With r2SCAN+U, we obtain for NiSrO3 [P63mc] an energy above the ground-state hull of 16 meV atom⁻¹ and a mass per unit volume of 5.39 g/cc.
Calculations on VScO4 [Cmcm] with r2SCAN yield an atomic volume of 13.0 Å³/atom. As measured, VScO4 (I41/amd) has a volume of 11.79 Å³/atom (296 K, diffraction).